DFT results

formula; symmetry; system; method; result; expt.
rhombohedral BSF7; R3; -; a learned potential, harmonic, on a structure that the potential relaxed and DFT didn't; "lowest optical phonon at Γ (negative if imaginary) by a learned potential 53 cm⁻¹; highest phonon at Γ without the LO shift by a learned potential 1182 cm⁻¹; lowest phonon among the waves that double the cell (negative if imaginary) by a learned potential 10 cm⁻¹; most imaginary phonon (negative, or 0 if there is none) by a learned potential 0 cm⁻¹; top of the phonon spectrum by a learned potential 1234 cm⁻¹; mean phonon frequency by a learned potential 437 cm⁻¹"; -
CrTiSbO6; P312; -; a learned potential, harmonic, on a structure that the potential relaxed and DFT didn't; "lowest optical phonon at Γ (negative if imaginary) by a learned potential 164 cm⁻¹; highest phonon at Γ without the LO shift by a learned potential 789 cm⁻¹; lowest phonon among the waves that double the cell (negative if imaginary) by a learned potential 115 cm⁻¹; most imaginary phonon (negative, or 0 if there is none) by a learned potential 0 cm⁻¹; top of the phonon spectrum by a learned potential 827 cm⁻¹; mean phonon frequency by a learned potential 428 cm⁻¹"; -
orthorhombic CuMgTiO4; Imma; -; a learned potential, harmonic, on a structure that the potential relaxed and DFT didn't; "lowest optical phonon at Γ (negative if imaginary) by a learned potential -98 cm⁻¹; highest phonon at Γ without the LO shift by a learned potential 709 cm⁻¹; lowest phonon among the waves that double the cell (negative if imaginary) by a learned potential -93 cm⁻¹; most imaginary phonon (negative, or 0 if there is none) by a learned potential -98 cm⁻¹; top of the phonon spectrum by a learned potential 737 cm⁻¹"; -
hexagonal Ag; P63/mmc; -; a learned potential, harmonic, on a structure that the potential relaxed and DFT didn't; "lowest optical phonon at Γ (negative if imaginary) by a learned potential 72 cm⁻¹; highest phonon at Γ without the LO shift by a learned potential 177 cm⁻¹; lowest phonon among the waves that double the cell (negative if imaginary) by a learned potential 52 cm⁻¹; most imaginary phonon (negative, or 0 if there is none) by a learned potential 0 cm⁻¹; top of the phonon spectrum by a learned potential 177 cm⁻¹; mean phonon frequency by a learned potential 115 cm⁻¹"; -
monoclinic TiWO5; C2; -; a learned potential, harmonic, on a structure that the potential relaxed and DFT didn't; "lowest optical phonon at Γ (negative if imaginary) by a learned potential -42 cm⁻¹; highest phonon at Γ without the LO shift by a learned potential 1032 cm⁻¹; lowest phonon among the waves that double the cell (negative if imaginary) by a learned potential -111 cm⁻¹; most imaginary phonon (negative, or 0 if there is none) by a learned potential -111 cm⁻¹; top of the phonon spectrum by a learned potential 1088 cm⁻¹"; -
Nb2O3F3; R-3m; -; a learned potential, harmonic, on a structure that the potential relaxed and DFT didn't; "lowest optical phonon at Γ (negative if imaginary) by a learned potential 45 cm⁻¹; highest phonon at Γ without the LO shift by a learned potential 864 cm⁻¹; lowest phonon among the waves that double the cell (negative if imaginary) by a learned potential 46 cm⁻¹; most imaginary phonon (negative, or 0 if there is none) by a learned potential 0 cm⁻¹; top of the phonon spectrum by a learned potential 875 cm⁻¹; mean phonon frequency by a learned potential 321 cm⁻¹"; -
hexagonal WO3; P6mm; -; a learned potential, harmonic, on a structure that the potential relaxed and DFT didn't; "lowest optical phonon at Γ (negative if imaginary) by a learned potential -138 cm⁻¹; lowest phonon among the waves that double the cell (negative if imaginary) by a learned potential -107 cm⁻¹; most imaginary phonon (negative, or 0 if there is none) by a learned potential -138 cm⁻¹; top of the phonon spectrum by a learned potential 1063 cm⁻¹"; -
monoclinic TeS2O8; C2; -; a learned potential, harmonic, on a structure that the potential relaxed and DFT didn't; "lowest optical phonon at Γ (negative if imaginary) by a learned potential 83 cm⁻¹; highest phonon at Γ without the LO shift by a learned potential 1447 cm⁻¹; lowest phonon among the waves that double the cell (negative if imaginary) by a learned potential 31 cm⁻¹; most imaginary phonon (negative, or 0 if there is none) by a learned potential 0 cm⁻¹; top of the phonon spectrum by a learned potential 1471 cm⁻¹; mean phonon frequency by a learned potential 509 cm⁻¹"; -
orthorhombic V2Mo3O14; Pmn21; -; a learned potential, harmonic, on a structure that the potential relaxed and DFT didn't; "lowest optical phonon at Γ (negative if imaginary) by a learned potential -27 cm⁻¹; highest phonon at Γ without the LO shift by a learned potential 991 cm⁻¹; lowest phonon among the waves that double the cell (negative if imaginary) by a learned potential -73 cm⁻¹; most imaginary phonon (negative, or 0 if there is none) by a learned potential -73 cm⁻¹; top of the phonon spectrum by a learned potential 1060 cm⁻¹"; -
monoclinic Fe2O3; C2/m; -; a learned potential, harmonic, on a structure that the potential relaxed and DFT didn't; "lowest optical phonon at Γ (negative if imaginary) by a learned potential 108 cm⁻¹; highest phonon at Γ without the LO shift by a learned potential 768 cm⁻¹; lowest phonon among the waves that double the cell (negative if imaginary) by a learned potential 59 cm⁻¹; most imaginary phonon (negative, or 0 if there is none) by a learned potential 0 cm⁻¹; top of the phonon spectrum by a learned potential 787 cm⁻¹; mean phonon frequency by a learned potential 366 cm⁻¹"; Fe2O3 (corundum-type alpha, R-3c): highest zone-centre phonon = 610 cm⁻¹ (powder, Raman spectroscopy)
chalcopyrite CaGeN2; -; -; a learned potential, harmonic, on a structure that the potential relaxed and DFT didn't; "lowest optical phonon at Γ (negative if imaginary) by a learned potential 144 cm⁻¹; highest phonon at Γ without the LO shift by a learned potential 802 cm⁻¹; lowest phonon among the waves that double the cell (negative if imaginary) by a learned potential -45 cm⁻¹; most imaginary phonon (negative, or 0 if there is none) by a learned potential -45 cm⁻¹; top of the phonon spectrum by a learned potential 869 cm⁻¹"; -
Cs2CaGeI6; Fm-3m; at: L; a learned potential, harmonic, on a structure that the potential relaxed and DFT didn't; "lowest optical phonon at Γ (negative if imaginary) by a learned potential -23 cm⁻¹; highest phonon at Γ without the LO shift by a learned potential 192 cm⁻¹; lowest phonon among the waves that double the cell (negative if imaginary) by a learned potential -22 cm⁻¹; most imaginary phonon (negative, or 0 if there is none) by a learned potential -23 cm⁻¹; top of the phonon spectrum by a learned potential 213 cm⁻¹; lowest phonon at L (negative if imaginary) by a learned potential 10 cm⁻¹"; -
YAuZnGa5; P4mm; element: Y; a learned potential, harmonic, on a structure that the potential relaxed and DFT didn't; "lowest optical phonon at Γ (negative if imaginary) by a learned potential 38 cm⁻¹; highest phonon at Γ without the LO shift by a learned potential 269 cm⁻¹; lowest phonon among the waves that double the cell (negative if imaginary) by a learned potential -16 cm⁻¹; most imaginary phonon (negative, or 0 if there is none) by a learned potential -16 cm⁻¹; top of the phonon spectrum by a learned potential 276 cm⁻¹"; -
cubic RhB; F-43m; -; a learned potential, harmonic, on a structure that the potential relaxed and DFT didn't; "lowest optical phonon at Γ (negative if imaginary) by a learned potential 587 cm⁻¹; highest phonon at Γ without the LO shift by a learned potential 587 cm⁻¹; lowest phonon among the waves that double the cell (negative if imaginary) by a learned potential 67 cm⁻¹; most imaginary phonon (negative, or 0 if there is none) by a learned potential 0 cm⁻¹; top of the phonon spectrum by a learned potential 671 cm⁻¹; mean phonon frequency by a learned potential 357 cm⁻¹"; -
tetragonal La5Rh3; I-4; -; a learned potential, harmonic, on a structure that the potential relaxed and DFT didn't; "lowest optical phonon at Γ (negative if imaginary) by a learned potential 31 cm⁻¹; highest phonon at Γ without the LO shift by a learned potential 143 cm⁻¹; lowest phonon among the waves that double the cell (negative if imaginary) by a learned potential 16 cm⁻¹; most imaginary phonon (negative, or 0 if there is none) by a learned potential 0 cm⁻¹; top of the phonon spectrum by a learned potential 145 cm⁻¹; mean phonon frequency by a learned potential 88 cm⁻¹"; -
Si2OS3; P-31m; -; a learned potential, harmonic, on a structure that the potential relaxed and DFT didn't; "lowest optical phonon at Γ (negative if imaginary) by a learned potential 58 cm⁻¹; highest phonon at Γ without the LO shift by a learned potential 1184 cm⁻¹; lowest phonon among the waves that double the cell (negative if imaginary) by a learned potential 22 cm⁻¹; most imaginary phonon (negative, or 0 if there is none) by a learned potential 0 cm⁻¹; top of the phonon spectrum by a learned potential 1269 cm⁻¹; mean phonon frequency by a learned potential 370 cm⁻¹"; -
hexagonal CoGe; P-62m; -; a learned potential, harmonic, on a structure that the potential relaxed and DFT didn't; "lowest optical phonon at Γ (negative if imaginary) by a learned potential 145 cm⁻¹; highest phonon at Γ without the LO shift by a learned potential 369 cm⁻¹; lowest phonon among the waves that double the cell (negative if imaginary) by a learned potential 53 cm⁻¹; most imaginary phonon (negative, or 0 if there is none) by a learned potential 0 cm⁻¹; top of the phonon spectrum by a learned potential 395 cm⁻¹; mean phonon frequency by a learned potential 203 cm⁻¹"; -
LiLa2AuO6; P21/c; element: Au; a learned potential, harmonic, on a structure that the potential relaxed and DFT didn't; "lowest optical phonon at Γ (negative if imaginary) by a learned potential 81 cm⁻¹; highest phonon at Γ without the LO shift by a learned potential 635 cm⁻¹; lowest phonon among the waves that double the cell (negative if imaginary) by a learned potential 58 cm⁻¹; most imaginary phonon (negative, or 0 if there is none) by a learned potential 0 cm⁻¹; top of the phonon spectrum by a learned potential 674 cm⁻¹; mean phonon frequency by a learned potential 331 cm⁻¹"; -
tetragonal B4CN2; I41/amd; -; a learned potential, harmonic, on a structure that the potential relaxed and DFT didn't; "lowest optical phonon at Γ (negative if imaginary) by a learned potential 219 cm⁻¹; highest phonon at Γ without the LO shift by a learned potential 1145 cm⁻¹; lowest phonon among the waves that double the cell (negative if imaginary) by a learned potential 115 cm⁻¹; most imaginary phonon (negative, or 0 if there is none) by a learned potential -167 cm⁻¹; top of the phonon spectrum by a learned potential 1145 cm⁻¹"; -
cubic Au; Fm-3m; -; a learned potential, harmonic, on a structure that the potential relaxed and DFT didn't; "lowest optical phonon at Γ (negative if imaginary) by a learned potential 45 cm⁻¹; highest phonon at Γ without the LO shift by a learned potential 150 cm⁻¹; lowest phonon among the waves that double the cell (negative if imaginary) by a learned potential 28 cm⁻¹; most imaginary phonon (negative, or 0 if there is none) by a learned potential 0 cm⁻¹; top of the phonon spectrum by a learned potential 163 cm⁻¹; mean phonon frequency by a learned potential 97 cm⁻¹"; -
orthorhombic Ca2ZnAs2; Cmc21; element: Zn; a learned potential, harmonic, on a structure that the potential relaxed and DFT didn't; "lowest optical phonon at Γ (negative if imaginary) by a learned potential 86 cm⁻¹; highest phonon at Γ without the LO shift by a learned potential 269 cm⁻¹; lowest phonon among the waves that double the cell (negative if imaginary) by a learned potential 41 cm⁻¹; most imaginary phonon (negative, or 0 if there is none) by a learned potential 0 cm⁻¹; top of the phonon spectrum by a learned potential 272 cm⁻¹; mean phonon frequency by a learned potential 158 cm⁻¹"; -
TaNb5Sn2; P-4m2; -; a learned potential, harmonic, on a structure that the potential relaxed and DFT didn't; "lowest optical phonon at Γ (negative if imaginary) by a learned potential 77 cm⁻¹; highest phonon at Γ without the LO shift by a learned potential 208 cm⁻¹; lowest phonon among the waves that double the cell (negative if imaginary) by a learned potential 31 cm⁻¹; most imaginary phonon (negative, or 0 if there is none) by a learned potential 0 cm⁻¹; top of the phonon spectrum by a learned potential 214 cm⁻¹; mean phonon frequency by a learned potential 143 cm⁻¹"; -
orthorhombic NaSr2GdFe4Ti8O24; Pmm2; -; a learned potential, harmonic, on a structure that the potential relaxed and DFT didn't; "lowest optical phonon at Γ (negative if imaginary) by a learned potential 25 cm⁻¹; highest phonon at Γ without the LO shift by a learned potential 802 cm⁻¹; lowest phonon among the waves that double the cell (negative if imaginary) by a learned potential 21 cm⁻¹; most imaginary phonon (negative, or 0 if there is none) by a learned potential 0 cm⁻¹; top of the phonon spectrum by a learned potential 824 cm⁻¹; mean phonon frequency by a learned potential 350 cm⁻¹"; -
tetragonal NiNbSbO6; P-421m; -; a learned potential, harmonic, on a structure that the potential relaxed and DFT didn't; "lowest optical phonon at Γ (negative if imaginary) by a learned potential -31 cm⁻¹; highest phonon at Γ without the LO shift by a learned potential 899 cm⁻¹; lowest phonon among the waves that double the cell (negative if imaginary) by a learned potential -40 cm⁻¹; most imaginary phonon (negative, or 0 if there is none) by a learned potential -40 cm⁻¹; top of the phonon spectrum by a learned potential 908 cm⁻¹"; -